wurtzite CdS (11-20) surface [P6_3mc], 10.3 Å slab | PET-OMAD-S (machine-learned potential) | surface energy γ: 0.39 J/m²
GeC7 [Amm2] | DFT-PBEsol | calculated bandgap: 0.98 eV
SiGe2N4 [Imma] | DFT-PBEsol | crystallographic density D_x: 5.809 g/cc | mean nearest-neighbor separation: 1.895 Å | lattice parameter along the a axis: 5.687 Å | b: 5.715 Å | lattice constant c: 8.070 Å | average bond length from Si to its 4 closest atoms: 1.904 Å
δ-HfN (001) surface, 13.6 Å slab | DFT-PBE | vacuum work function: 2.23 eV [measured: HfN (Fm-3m): work function 3.7 eV]
Mg2Sc2InGaC4 [I-42m] | DFT-PBEsol | hole conductivity effective mass (directional harmonic mean): 4.378 m0 | highest zone-center phonon frequency of the computed cell: 547.6 1/cm
NdMn2Si2 [I4/mmm] | DFT-PBEsol | density of electronic states g(E) within roughly 0.4 eV on either side of the Fermi level: 1.790 states/eV per atom | spin polarization around the Fermi energy: 57.65 % | largest single-site spin moment (m_max): 2.857 Bohr magnetons [measured: ordered moment 2.83 μB (for Nd, 1.6 K, neutron diffraction)]
GaS [R-3m], sheet, 1 layer | DFT (LDA) | ionization potential: 6.32 eV [measured: GaS (P63/mmc): ionisation energy 6.5 eV]
Si | PET-OMat-S (machine-learned potential) | VRH shear modulus G: 59.64 GPa | Young's modulus E in the Hill approximation: 145.4 GPa | elastic stiffness constant C11: 146.7 GPa | elastic stiffness constant C12: 56.27 GPa | elastic stiffness constant C44: 71.78 GPa | polycrystalline Poisson's ratio ν (Hill average): 0.219 [measured: shear modulus 64 GPa (300 K), Young's modulus 160 GPa (roughly), C11 165.78 GPa (single crystal, 298 K), C12 63.9 GPa (diamond cubic, single crystal, 300 K, picosecond acoustics phonon imaging), C44 79.2 GPa (diamond, single crystal), Poisson's ratio 0.28 (diamond cubic, 300 K, (100) orientation)]
orthorhombic Sb2Se3 [Pnma], neutral missing Sb atom (6-fold site), 40-atom simulation cell, Sb-rich chemical potentials | r2SCAN+D3(BJ) | formation energy E_f: 2.99 eV
thortveitite-type In2Si2O7, substitutional N on the O site (site 2 of 3), 14.3% N doping | PBE+D3(BJ) | net spin magnetization integrated over the cell: 1 Bohr magnetons | largest single-site spin moment (m_max): 0.472 Bohr magnetons
Be2CdZnTe4 [Cm] | DFT (r2SCAN) | heat of formation: -0.48 eV/atom
TiNbC [P3m1], (11-20) surface, 4.6 Å film | DFT-PBE | surface energy γ: 2.68 J/m²
4H hexagonal Ag (0001) surface, 16.4 Å slab | DFT-PBEsol | surface energy γ: 1.00 J/m² [measured: Ag (Fm-3m): mean surface energy 1.14 J/m²]
Ge2N2O (110) surface [Imm2], 11.8 Å slab | hybrid DFT (HSE06) | calculated minimum direct band gap: 3.145 eV
Ta2WNb2MoC3N3 [Cm] | PET-OMat-S (machine-learned potential) | heat of formation: -0.59 eV/atom
Bi2Te2Se [R-3m], sheet, 1 layer | revPBE+D3 | electron affinity (EA): 4.37 eV